Computed values

## GeHgS2 in P-3m1, No. 164
PET-OMAD-S (machine-learned potential) results
Hill-averaged shear modulus G_H: 13.47 GPa
Young's modulus (Voigt–Reuss–Hill average): 35.41 GPa
C11: 103.8 GPa
C12: 37.63 GPa
C13: 8.03 GPa
C33: 31.28 GPa

## ordered Cs0.5Rb0.5HBr2 in I422, No. 97
vdW-DF3-opt2 results
Hill-averaged shear modulus G_H: 5.35 GPa
Young's modulus (Voigt–Reuss–Hill average): 14.13 GPa
C11: 21.75 GPa
C12: 13.03 GPa
C13: 9.26 GPa

## Bi3SbSe6 in R3m, No. 160
PET-OMAD-S+D3(BJ) (machine-learned potential) results
Hill-averaged shear modulus G_H: 23.95 GPa
Young's modulus (Voigt–Reuss–Hill average): 61.63 GPa
C11: 81.16 GPa
C12: 26.96 GPa
C13: 37.81 GPa
C33: 66.26 GPa

## B5N4As in Imm2, No. 44
GFN1-xTB (tight binding) results
Hill-averaged shear modulus G_H: 248.8 GPa
Young's modulus (Voigt–Reuss–Hill average): 583.6 GPa
Poisson's ratio (Voigt–Reuss–Hill average): 0.173
empirically estimated Vickers hardness: 37.57 GPa
longitudinal sound speed in the polycrystalline material: 12.19 km s⁻¹

## ordered Al0.5In1.5SiS in C2, No. 5
PET-MAD-S 1.6 (machine-learned potential) results
Hill-averaged shear modulus G_H: 24.67 GPa
Young's modulus (Voigt–Reuss–Hill average): 64.78 GPa
maximum zone-centre phonon frequency ω_max of the modelled cell: 436.0 1/cm
energy of mixing ΔE_mix (reference states: Al2SiS and In2SiS, both in space group I-42d): -3.502 meV/atom
Poisson's ratio (Voigt–Reuss–Hill average): 0.313
longitudinal sound speed in the polycrystalline material: 4.765 km s⁻¹

## Ga5As4Bi in Imm2, No. 44
PBEsol results
Hill-averaged shear modulus G_H: 35.86 GPa
Young's modulus (Voigt–Reuss–Hill average): 90.04 GPa
Poisson's ratio (Voigt–Reuss–Hill average): 0.255
longitudinal sound speed in the polycrystalline material: 4.312 km s⁻¹
polycrystalline transverse sound velocity: 2.472 km s⁻¹
Θ_D (elastic): 282.4 K

## TiMoNi in Fmmm, No. 69
SevenNet-l3i5 (machine-learned potential) results
remark: doubtful: it relaxed to a cell whose proportions differ from the given one's by over 8%
Hill-averaged shear modulus G_H: 34.67 GPa
Young's modulus (Voigt–Reuss–Hill average): 97.81 GPa
Poisson's ratio (Voigt–Reuss–Hill average): 0.411
longitudinal sound speed in the polycrystalline material: 5.407 km s⁻¹
polycrystalline transverse sound velocity: 2.104 km s⁻¹
Θ_D (elastic): 292.5 K

## Cu3TiS2Te2 in Cmm2
PET-OMAD-S (machine-learned potential) results
Hill-averaged shear modulus G_H: 17.09 GPa
Young's modulus (Voigt–Reuss–Hill average): 44.08 GPa
Poisson's ratio (Voigt–Reuss–Hill average): 0.290
longitudinal sound speed in the polycrystalline material: 3.298 km s⁻¹
polycrystalline transverse sound velocity: 1.794 km s⁻¹
Θ_D (elastic): 213.3 K

## NaHgInBr6 in P312, No. 149
PET-OMat-S+D3(BJ) (machine-learned potential) results
Hill-averaged shear modulus G_H: 5.82 GPa
Young's modulus (Voigt–Reuss–Hill average): 15.93 GPa
C11: 33.94 GPa
C12: 21.17 GPa
C13: 12.62 GPa
C33: 26.29 GPa

## Li2SiSe3 in Imm2
SevenNet-l3i5 (machine-learned potential) results
Hill-averaged shear modulus G_H: 10.53 GPa
Young's modulus (Voigt–Reuss–Hill average): 28.40 GPa
Poisson's ratio (Voigt–Reuss–Hill average): 0.348
longitudinal sound speed in the polycrystalline material: 3.704 km s⁻¹
polycrystalline transverse sound velocity: 1.789 km s⁻¹
Θ_D (elastic): 209.2 K

## ordered Hf1.5Ti0.5CGe in P3m1, No. 156
PBEsol results
Hill-averaged shear modulus G_H: 102.4 GPa
Young's modulus (Voigt–Reuss–Hill average): 254.3 GPa
C11: 284.9 GPa
C12: 84.01 GPa
C13: 113.8 GPa
C33: 285.1 GPa

## TaNb2C2 in R-3m, No. 166
MACE-MPA-0 (machine-learned potential) results
Hill-averaged shear modulus G_H: 131.2 GPa
Young's modulus (Voigt–Reuss–Hill average): 343.5 GPa
C11: 528.2 GPa
C12: 204.9 GPa
C13: 191.2 GPa
C33: 479.1 GPa

## Ge6STe5 in C2/m, No. 12
MACE-MPA-0 (machine-learned potential) results
Hill-averaged shear modulus G_H: 31.22 GPa
Young's modulus (Voigt–Reuss–Hill average): 77.55 GPa
Poisson's ratio (Voigt–Reuss–Hill average): 0.242
longitudinal sound speed in the polycrystalline material: 3.942 km s⁻¹
polycrystalline transverse sound velocity: 2.300 km s⁻¹
Θ_D (elastic): 256.6 K

## Y2IrNi3 in R-3m, No. 166
PET-OMat-S (machine-learned potential) results
Hill-averaged shear modulus G_H: 54.60 GPa
Young's modulus (Voigt–Reuss–Hill average): 144.0 GPa
C11: 206.2 GPa
C12: 97.61 GPa
C13: 91.01 GPa
C33: 222.4 GPa

## CuInSe2 in P3m1
LDA results
Hill-averaged shear modulus G_H: 19.89 GPa
Young's modulus (Voigt–Reuss–Hill average): 54.12 GPa
C11: 96.19 GPa
C12: 55.82 GPa
C13: 39.66 GPa
C33: 120.5 GPa
experiment: CuInSe2 (I-42d): shear modulus 21.81 GPa (polycrystal, 295 K, from pulse-echo speeds of sound), Young's modulus 58.94 GPa (polycrystal, 295 K, from pulse-echo speeds of sound)

## CsBr in P63/mmc, No. 194, P63/mmc starting geometry
PBEsol results
Hill-averaged shear modulus G_H: 5.25 GPa
Young's modulus (Voigt–Reuss–Hill average): 13.80 GPa
relative energy E_rel vs. the CsCl-type polymorph: 8.36 meV/atom
Poisson's ratio (Voigt–Reuss–Hill average): 0.314
longitudinal sound speed in the polycrystalline material: 2.248 km s⁻¹
experiment: CsBr (CsCl structure, Pm-3m): longitudinal speed of sound 2.464 km/s (polycrystal, derived from elastic constants and density, VRH average); CsBr (Pm-3m): shear modulus 8.9 GPa (polycrystal, 293 K, Hill average computed from single-crystal elastic constants), Young's modulus 22 GPa; CsBr (phase not stated): Poisson's ratio 0.256 (polycrystal, 80 K, Hill average computed from single-crystal elastic constants)

## Mg3TiAg4 in P4/mmm, No. 123
MACE-MPA-0 (machine-learned potential) results
Hill-averaged shear modulus G_H: 25.90 GPa
Young's modulus (Voigt–Reuss–Hill average): 68.31 GPa
C11: 113.7 GPa
C12: 19.04 GPa
C13: 55.93 GPa
C33: 76.11 GPa

## MoPd3 in I4/mmm
EAM (force field) results
Hill-averaged shear modulus G_H: 31.46 GPa
Young's modulus (Voigt–Reuss–Hill average): 88.14 GPa
C11: 165.5 GPa
C12: 137.9 GPa
C13: 139.3 GPa
C33: 167.7 GPa

## LiSr2PO in P4/mmm
PBEsol results
Hill-averaged shear modulus G_H: 45.53 GPa
Young's modulus (Voigt–Reuss–Hill average): 109.2 GPa
C11: 141.6 GPa
C12: 29.75 GPa
C13: 26.78 GPa
C33: 101.2 GPa

## Sr2RuAuSi2 in P-4m2, No. 115
PET-MAD-S 1.6 (machine-learned potential) results
remark: doubtful: it relaxed to a cell whose proportions differ from the given one's by over 8%
Hill-averaged shear modulus G_H: 24.97 GPa
Young's modulus (Voigt–Reuss–Hill average): 59.56 GPa
C11: 113.8 GPa
C12: 26.07 GPa
C13: 29.45 GPa
C33: 20.57 GPa

## La2S2Te in Immm
PBEsol results
Hill-averaged shear modulus G_H: 13.35 GPa
Young's modulus (Voigt–Reuss–Hill average): 36.61 GPa
Poisson's ratio (Voigt–Reuss–Hill average): 0.371
longitudinal sound speed in the polycrystalline material: 3.813 km s⁻¹
polycrystalline transverse sound velocity: 1.725 km s⁻¹

## ordered In0.6Ga0.4N in I-4m2, No. 119
GFN1-xTB (tight binding) results
Hill-averaged shear modulus G_H: 37.04 GPa
Young's modulus (Voigt–Reuss–Hill average): 97.09 GPa
C11: 142.2 GPa
C12: 46.77 GPa
C13: 68.41 GPa
C33: 117.4 GPa

## CuInSb in P4/nmm, No. 129
MACE-MPA-0 (machine-learned potential) results
Hill-averaged shear modulus G_H: 11.69 GPa
Young's modulus (Voigt–Reuss–Hill average): 32.76 GPa
C11: 69.40 GPa
C12: 59.87 GPa
C13: 41.38 GPa
C33: 76.26 GPa

## Cd6HgTe7 in R3m, No. 160
PBEsol results
Hill-averaged shear modulus G_H: 14.14 GPa
Young's modulus (Voigt–Reuss–Hill average): 38.09 GPa
C11: 64.33 GPa
C12: 32.02 GPa
C13: 28.13 GPa

## Mg2Pd2Al in Immm, No. 71
PET-OMat-S (machine-learned potential) results
Hill-averaged shear modulus G_H: 25.80 GPa
Young's modulus (Voigt–Reuss–Hill average): 70.09 GPa
Poisson's ratio (Voigt–Reuss–Hill average): 0.358
longitudinal sound speed in the polycrystalline material: 4.651 km s⁻¹
polycrystalline transverse sound velocity: 2.185 km s⁻¹
Θ_D (elastic): 280.8 K

## LuGaO3 in Imma, No. 74
PBEsol results
Hill-averaged shear modulus G_H: 53.89 GPa
Young's modulus (Voigt–Reuss–Hill average): 147.3 GPa
Poisson's ratio (Voigt–Reuss–Hill average): 0.367
longitudinal sound speed in the polycrystalline material: 5.351 km s⁻¹
polycrystalline transverse sound velocity: 2.454 km s⁻¹

## ordered Ga0.8Al0.2As in Imm2, No. 44
PET-OMat-S (machine-learned potential) results
Hill-averaged shear modulus G_H: 38.80 GPa
Young's modulus (Voigt–Reuss–Hill average): 95.97 GPa
Poisson's ratio (Voigt–Reuss–Hill average): 0.237
empirically estimated Vickers hardness: 5.859 GPa
longitudinal sound speed in the polycrystalline material: 4.863 km s⁻¹
polycrystalline transverse sound velocity: 2.857 km s⁻¹

## In4P2NSb in P3m1, No. 156
PET-OMat-S (machine-learned potential) results
Hill-averaged shear modulus G_H: 21.26 GPa
Young's modulus (Voigt–Reuss–Hill average): 56.36 GPa
C11: 77.06 GPa
C12: 38.90 GPa
C13: 36.98 GPa
C33: 108.9 GPa

## Sr3NF3 in P21/m, No. 11
PBEsol results
Hill-averaged shear modulus G_H: 31.63 GPa
Young's modulus (Voigt–Reuss–Hill average): 79.87 GPa
Poisson's ratio (Voigt–Reuss–Hill average): 0.263
longitudinal sound speed in the polycrystalline material: 4.758 km s⁻¹
polycrystalline transverse sound velocity: 2.700 km s⁻¹

## ordered Ge0.5Si0.5O2 in Cmmm, No. 65
r2SCAN results
Hill-averaged shear modulus G_H: 182.4 GPa
Young's modulus (Voigt–Reuss–Hill average): 450.4 GPa
Poisson's ratio (Voigt–Reuss–Hill average): 0.235
longitudinal sound speed in the polycrystalline material: 9.934 km s⁻¹
polycrystalline transverse sound velocity: 5.849 km s⁻¹

## Ba4Ga4Al3Si in I-42m, No. 121
PBEsol results
Hill-averaged shear modulus G_H: 19.97 GPa
Young's modulus (Voigt–Reuss–Hill average): 48.32 GPa
maximum zone-centre phonon frequency ω_max of the modelled cell: 266.0 1/cm
Poisson's ratio (Voigt–Reuss–Hill average): 0.210
longitudinal sound speed in the polycrystalline material: 3.342 km s⁻¹
polycrystalline transverse sound velocity: 2.025 km s⁻¹

## Sr2CdO3 in Immm, No. 71
MACE-MPA-0 (machine-learned potential) results
Hill-averaged shear modulus G_H: 47.61 GPa
Young's modulus (Voigt–Reuss–Hill average): 121.8 GPa
Poisson's ratio (Voigt–Reuss–Hill average): 0.279
longitudinal sound speed in the polycrystalline material: 5.187 km s⁻¹
polycrystalline transverse sound velocity: 2.873 km s⁻¹
Θ_D (elastic): 377.3 K